Computed values

HfZr3C3N (space group Amm2) was studied in DFT (PBE), where its mean atomic volume equals 12.7 Å3/atom. In2GaNSb2 (space group I-4m2) was studied in DFT (PBEsol), where its mean atomic volume equals 25.2 Å3/atom. GeTi3O8 (space group R3m) was studied in rigid-ion Morse (force field), where its mean atomic volume equals 22.6 Å3/atom. ordered Ta0.5Nb0.5P2 (space group Cm) was studied in DFT (PBEsol), where its mean atomic volume equals 15.6 Å3/atom. KMgAs (space group P4/nmm) was studied in SevenNet-l3i5 (machine-learned potential), where its mean atomic volume equals 27.8 Å3/atom. bcc Ta was studied in EAM (force field), where its mean atomic volume equals 18.0 Å3/atom. In the lab, it shows a volume of 18.06 Å³/atom (diffraction). Within MACE-MPA-0 (machine-learned potential), Lu2Si4TaNbO16 (space group P-4m2) is found to have a mean atomic volume of 11.1 Å3/atom. In2Ga2P2SbAs (space group Pm) was studied in DFT (PBEsol), where its mean atomic volume equals 25.3 Å3/atom.